[PET-OMAD-S (machine-learned potential)] monoclinic Cd₄S₃Te (Cm): formation energy = -0.5 eV/atom
[DFT (r2SCAN)] rhombohedral Ga₄AlP₂Bi₃ (R3m): volume = 27 Å³/atom
[DFT (r2SCAN)] rhombohedral RuIr₃O₈ (R3̄): density of states within about 0.4 eV of the Fermi level = 0.603 states/eV per atom
[DFT (r2SCAN)] tetragonal Ga₂AlP₃ (I4̄m2), at 4.5 GPa: change in volume = -4.466 %
[hybrid DFT (HSE06)] trigonal K₂GaO₂F (P3̄m1): calculated smallest direct gap = 5.103 eV, shear modulus (Hill average) = 37.84 GPa, Young's modulus (Hill average) = 99.67 GPa, elastic constant C11 = 134.3 GPa, elastic constant C12 = 88.82 GPa, elastic constant C13 = 44.20 GPa
[SevenNet-0 (machine-learned potential)] cubic BaSr₃O₄ (Pm3̄m), (001) biaxial strain, ε = +1%: energy relative to the unstrained cell = 1.671 meV/atom, mean in-plane stress, positive in tension = 1.382 GPa
[PET-OMAD-S (machine-learned potential)] tetragonal W₂MoAl (P4₂/mmc): elastic constant C44 = 107.9 GPa, Poisson's ratio (Hill average) = 0.269, longitudinal speed of sound in a polycrystal = 5.568 km/s, transverse speed of sound in a polycrystal = 3.130 km/s, elastic Debye temperature = 419.5 K
[mBEEF] rhombohedral InAl₃PSb₃ (R3m): formation energy = -0.3 eV/atom
[B3LYP+SOC] rhombohedral Na₂BaSnCl₆ (R3): lowest optical phonon at the zone centre (negative if imaginary) = 63.61 cm⁻¹
[r2SCAN+rVV10] W2MoGeC4 (P3m1): density of states within about 0.2 eV of the Fermi level = 0.477 states/eV per atom
[PET-MAD-S 1.6+D3(BJ) (machine-learned potential)] cubic Rb₂Pt (Fm3̄m): longitudinal speed of sound in a polycrystal = 2.269 km/s, transverse speed of sound in a polycrystal = 1.131 km/s, elastic Debye temperature = 111.8 K
[r2SCAN+D4] orthorhombic Au₃AsS₄ (Pmn2₁): calculated band gap = 0.2 eV
[HISS] tetragonal HfTiMoPt (I4/mmm): density of states within about 0.4 eV of the Fermi level = 0.464 states/eV per atom, highest zone-centre vibration of the computed cell = 279.7 cm⁻¹, energy of mixing from Hf2MoPt and Ti2MoPt in the P4/mmm structure = 34.44 meV/atom
[DFT (LDA)] tetragonal BaSr₂SnC (P4/mmm): volume = 29 Å³/atom
[WC] cubic TiS₂ (Fd3̄m): formation energy = -1.5 eV/atom; vs experiment: TiS2 (P-3m1): formation enthalpy -426.9 kJ/mol (powder, combustion calorimetry)
[GFN1-xTB (tight binding)] Bi4Se2S (R-3m), at 3 GPa (remark: without LO-TO splitting): highest zone-center phonon frequency = 292 cm-1